Computed values

Experiment gives AlN (P63mc) a volume of 10.43 Å³/atom (diffraction).
Q: What does GGA-PBEsol give for B1 aluminium nitride?
A: The volume per atom is 8.3 Å³ per atom.

Q: What does PET-OMat-S (machine-learned potential) give for trigonal In₄Ga₂As₃Sb₃ [P3m1] (-1% [11̄00] uniaxial strain)?
A: The volume per atom is 31.0 Å³ per atom.